Q: What does HSE06 hybrid DFT give for triclinic F₄Hg₂OTa [P-1, no. 2]?
A: The computed least direct gap is 2.30 eV.

Q: What does rev-vdW-DF2 give for PdP2Br6 [R-3]?
A: The computed least direct gap is 1.06 eV.

Task: estimate the HSE06 hybrid DFT result for 2H-CuAlO2 [P63/mmc].
Answer: computed least direct gap 3.94 eV

Task: estimate the HSE06 hybrid DFT result for NbReO6 [I4].
Answer: computed least direct gap 2.08 eV

Task: estimate the HSE06 hybrid DFT result for In2(CH3)4(B12H12) [P-1].
Answer: computed least direct gap 5.80 eV

Task: estimate the HSE06 hybrid DFT result for trigonal Li₂PbSe₂ [P-3m1, no. 164].
Answer: computed least direct gap 2.16 eV

Q: What does HSE06 hybrid DFT give for hexagonal MgNNa [P-6m2, no. 187]?
A: The computed least direct gap is 0.67 eV.

Q: What does HSE06 hybrid DFT give for tetragonal MgNaSb [P4/nmm, no. 129]?
A: The computed least direct gap is 1.69 eV.

Q: What does HSE06 hybrid DFT give for hexagonal RbSbZn [P6₃/mmc, no. 194]?
A: The computed least direct gap is 1.12 eV, the density is 4.42 g/cm³ and the energy above competing phases is -92 meV/atom.

Q: What does HSE06 hybrid DFT give for tetragonal ClHYb [P4/nmm, no. 129]?
A: The computed least direct gap is 2.63 eV.

Q: What does HSE06 hybrid DFT give for orthorhombic O₂Te [Pnma, no. 62]?
A: The computed least direct gap is 4.43 eV.
As measured, O2Te (alpha-O2Te (paratellurite), P41212) has a smallest direct gap of 3.79 eV (powder, diffuse reflectance spectroscopy).

Task: estimate the HSE06 hybrid DFT result for monoclinic BiO₂Pb₂ [P2₁/m, no. 11].
Answer: computed least direct gap 0.89 eV

Task: estimate the HSE06+D3 result for GaSI [Pca21].
Answer: computed least direct gap 3.26 eV, density 4.35 g/cm³ and energy above competing phases -15 meV/atom
Experimentally, GaSI (phase not stated) has a density of 3.74 g/cm³.

Q: What does HSE06 hybrid DFT give for Rb2RhInH6 [Fm-3m]?
A: The computed least direct gap is 1.65 eV, the density is 4.35 g/cm³ and the energy above competing phases is 97 meV/atom.

Q: What does r2SCAN+rVV10 give for orthorhombic CsNa₂PS₄ [Pmn2₁, no. 31]?
A: The computed least direct gap is 3.30 eV.

Q: What does HSE06 hybrid DFT give for orthorhombic H₃ILiN [Cmc2₁, no. 36]?
A: The computed least direct gap is 5.15 eV.

Q: What does HSE06 hybrid DFT give for tetragonal Cd₂O₄Si [I-42m, no. 121]?
A: The computed least direct gap is 4.08 eV, the density is 4.87 g/cm³ and the energy above competing phases is 8 meV/atom.

Q: What does HSE06 hybrid DFT give for LiPSe3 [C2/m]?
A: The computed least direct gap is 2.14 eV.

Task: estimate the HSE06 hybrid DFT result for rhombohedral Cl₆Cu₂Zr [R-3, no. 148].
Answer: computed least direct gap 3.14 eV

Q: What does HSE06 hybrid DFT give for rhombohedral Na₃O₃PSe [R3c, no. 161]?
A: The computed least direct gap is 5.09 eV.

Q: What does HSE06 hybrid DFT give for orthorhombic F₂MoO₂ [Cmcm, no. 63]?
A: The computed least direct gap is 5.50 eV.

Q: What does HSE06 hybrid DFT give for Tl9SbTe3S3 [P1]?
A: The computed least direct gap is 1.02 eV and the computed band gap with spin-orbit coupling is 0.68 eV.

Task: estimate the HSE06 hybrid DFT result for cubic Cl₆Rb₂Sn [Fm-3m, no. 225].
Answer: computed least direct gap 3.79 eV
Experimentally, Cl6Rb2Sn (Fm-3m) has an optical gap of 4.42 eV (powder, diffuse reflectance).

Task: estimate the HSE06 hybrid DFT result for orthorhombic AgAuTe [Cmcm, no. 63].
Answer: computed least direct gap 0.80 eV

Q: What does HSE06 hybrid DFT give for LiAlSnF6 [R3m]?
A: The computed least direct gap is 5.94 eV.

Task: estimate the HSE06 hybrid DFT result for BaCa6O7 [Immm].
Answer: computed least direct gap 3.81 eV, density 3.90 g/cm³ and energy above competing phases 64 meV/atom

Task: estimate the HSE06 hybrid DFT result for CH3Cl [Cmc21].
Answer: computed least direct gap 7.23 eV

Task: estimate the HSE06 hybrid DFT result for orthorhombic HgSSrTe [Cmc2₁, no. 36].
Answer: computed least direct gap 1.32 eV

Task: estimate the HSE06 hybrid DFT result for orthorhombic P₂Rb₂S₆ [Immm, no. 71].
Answer: computed least direct gap 2.94 eV, density 2.36 g/cm³ and energy above competing phases -65 meV/atom

Task: estimate the HSE06 hybrid DFT result for Pd2SeI2 [I-4m2].
Answer: computed least direct gap 1.48 eV

Task: estimate the r2SCAN+U result for rhombohedral CoFe₂MnO₆ [R3, no. 146].
Answer: computed least direct gap 1.39 eV

Task: estimate the HSE06 hybrid DFT result for trigonal BaCs₂Te₂ [P-3m1, no. 164].
Answer: computed least direct gap 2.98 eV